Simulation summary

Formula	Symmetry	Case	Method	Remark	Atomic volume [Å^3/atom]	experiment
tetragonal germanium carbide	P4̄m2	-	DFT-PBEsol	doubtful: it relaxed to a cell whose proportions differ from the given one's by over 8%	12.3	-
tetragonal magnesium boron nitride	P4/mmm	biaxial ε_∥ = +1.5%, (100) plane	DFT-r2SCAN	-	10.9	unstrained Mg3BN3 (P63/mmc): volume = 12.46 Å³/atom (diffraction)
zinc-blende MgSe	F-43m	+1.5% biaxial strain in the (001) plane	PET-OMat-S (machine-learned potential)	-	27.2	-
purple plague (AuAl₂)	-	-	MACE-MPA-0 (machine-learned potential)	-	18.5	volume = 18.00 Å³/atom (diffraction)